At the PBEsol level, the calcium lead oxide Ca2PbO3 [P-3m1] shows an energy of formation of -2.36 eV/atom.
At the r2SCAN level, the cesium barium phosphide CsBaP [F-43m] (remark: doubtful: two programs disagree under PBEsol) shows a refractive index at 193 nm of 0.963 and an extinction coefficient at 193 nm of 1.543.
At the PBEsol level, AgGaO2 (silver gallate) [P3m1] shows a volume of 11.5 Å³/atom. As measured, AgGaO2 (Pna21) has a volume of 13.59 Å³/atom (293 K, diffraction).
At the PBEsol level, the cesium gold hydride Cs4AuH3 [Fmmm] (atomic ordering with Fmm2 symmetry) shows an energy of formation of -0.16 eV/atom.
At the vdW-DF level, the tin tungsten oxide SnW2O8 [P-3m1] (remark: doubtful: it includes the strain energy of another functional's geometry) shows an energy of formation of -2.17 eV/atom.
According to r2SCAN+rVV10, a two-dimensional (2D) nanosheet of WSeTe has a work function of 4.56 eV.
According to PBEsol, ZrRuCoGa intermetallic [F-43m] has a lowest optical phonon at the zone centre (negative if imaginary) of 193.6 cm⁻¹.
At the PBEsol level, Ta6FeAlGa intermetallic [P-6] (under uniaxial strain of +1% in the [0001] direction) shows a volume of 16.4 Å³/atom.
At the MACE-MPA-0+D3(BJ) (machine-learned potential) level, CsMg4SbAs2 [P4/mmm] shows a lowest optical phonon at the zone centre (negative if imaginary) of 38.79 cm⁻¹.
At the r2SCAN level, Ti4PdCu intermetallic [P4/mmm] shows a density of states within about 0.2 eV of the Fermi level of 0.529 states/eV per atom, a shear modulus (Hill average) of 57.04 GPa, a Young's modulus (Hill average) of 150.9 GPa, an elastic constant C11 of 233.3 GPa, an elastic constant C12 of 65.60 GPa and an elastic constant C13 of 126.5 GPa.
According to PBEsol, Pb3SnSe2Te2 [P4/mmm] (+1.5% [110] uniaxial strain, lateral dimensions fixed) has an energy relative to the unstrained cell of 2.668 meV/atom and a uniaxial stress, positive in tension of 1.839 GPa.
At the SevenNet-l3i5 (machine-learned potential) level, Hf4Fe3Zn intermetallic [P4/mmm] shows an elastic constant C44 of 18.59 GPa, a Poisson's ratio (Hill average) of 0.414, a longitudinal speed of sound in a polycrystal of 4.028 km/s, a transverse speed of sound in a polycrystal of 1.546 km/s and an elastic Debye temperature of 206.5 K.
At the PBEsol level, Ag3Cd [Pm-3m] shows a density of states within about 0.2 eV of the Fermi level of 0.266 states/eV per atom, a mean Fermi velocity of 12.79 10⁵ m/s, a shear modulus (Hill average) of 31.55 GPa, a Young's modulus (Hill average) of 86.20 GPa, an elastic constant C11 of 128.9 GPa and an elastic constant C12 of 96.65 GPa.
At the MS0 level, Ag3PO4 (trisilver phosphate) [P-43m] (remark: doubtful: the gap is so narrow that the bands may be crossed or inverted) shows a calculated band gap of 0.08 eV.
At the HSE06 level, the aluminum titanium oxide Al2Ti2O7 [Fd-3m] shows a calculated smallest direct gap of 2.095 eV.
According to LDA, C2H8N6NiS2 [P2_1/c] (pressure: 2 GPa) (remark: doubtful) has a hole mass (harmonic mean over directions) of 5.129 m_e.